Within rev-vdW-DF2, Sn2ZnGeO4 (Cm, monoclinic) (at 2 GPa) is found to have an average volume per atom of 14.6 Å³/atom.
Within revPBE, stannic oxide (P4_2/nmc, tetragonal) is found to have an average volume per atom of 12.2 Å³/atom. As measured, SnO2 (P42/mnm) has a volume of 11.97 Å³/atom (diffraction).
Within r²SCAN, KMoIn2F6 (Fm-3m) is found to have an average volume per atom of 18.5 Å³/atom.
Within PBEsol, Ti3SiO8 (P2/m, monoclinic) (-2.4% biaxial strain in the (001) plane) is found to have an average volume per atom of 9.5 Å³/atom.
Fe2Zr9Sb4 (P4/mbm, tetragonal) was studied in PBE, where its average volume per atom equals 21.4 Å³/atom.
Within LDA, rock-salt GaP (Fm-3m) (at 1.5 GPa) is found to have an average volume per atom of 16.1 Å³/atom. In experiments on GaP (F-43m) at ambient pressure, the volume is 20.24 Å³/atom (diffraction).
Within PBEsol, CsCl-type MnNi is found to have an average volume per atom of 11.8 Å³/atom. As measured, it has a volume of 13.23 Å³/atom (diffraction).
Within PBEsol+D3, Zn2CdMg3O6 (Cm, monoclinic) is found to have an average volume per atom of 12.5 Å³/atom.
Within SevenNet-0 (machine-learned potential), NbMoWO9 (P4mm, tetragonal) is found to have an average volume per atom of 15.0 Å³/atom.
alpha-titanium sesquioxide (-0.5% biaxial strain in the (10-10) plane) was studied in LDA, where its average volume per atom equals 9.9 Å³/atom. Measurements on unstrained Ti2O3 (R-3c) find a volume of 10.53 Å³/atom (diffraction).
Within r²SCAN, Tl3NSe3 (R3m, rhombohedral) is found to have an average volume per atom of 26.6 Å³/atom.
Within MACE-MPA-0 (machine-learned potential), AgAlO2 (Pna21) is found to have an average volume per atom of 13.3 Å³/atom. When AgAlO2 (Pna21) is measured, the volume is 12.73 Å³/atom (diffraction).